Compound & Space group & Case & measured & Method & Volume per atom [A^3/atom] \\
\hline
2H-silicon carbide & - & external pressure of 10 GPa & SiC (P63mc) at ambient pressure: volume 10.34 Å³/atom (diffraction) & DFT (PBE) & 10.1 \\
W2PtNi & C2/m & - & - & MACE-MPA-0 (machine-learned potential) & 14.7 \\